Computed values

[PET-MAD-S 1.6 (machine-learned potential)] PdSb2 (space group Pnnm): average volume per atom = 24.0 A^3/atom [expt.: PdSb2 (Pa-3): volume 22.45 Å³/atom (diffraction)]
[DFT-PBEsol] AlGaPt2Sr (space group I-4m2): lowest zone-center optical phonon frequency (negative if imaginary) = 93.14 1/cm, ρph(300 K) in the ab plane = 10.05 μΩ cm, phonon-induced electrical resistivity in the c direction at 300 K = 19.67 μΩ cm, dimensionless electron–phonon coupling λel-ph = 0.377, electron mean free path at 300 K = 9.756 nm
[DFT (LDA)] AgF (space group P6_3/mmc), under biaxial strain of -1.2% in the (0001) plane (remark: doubtful: it relaxed to a cell whose proportions differ from the given one's by over 8%): average volume per atom = 12.6 A^3/atom [expt.: unstrained AgF (Fm-3m): volume 14.89 Å³/atom (diffraction)]
[DFT-HSE06] Os2Se5 (space group C2/m): lowest zone-center optical phonon frequency (negative if imaginary) = 15.34 1/cm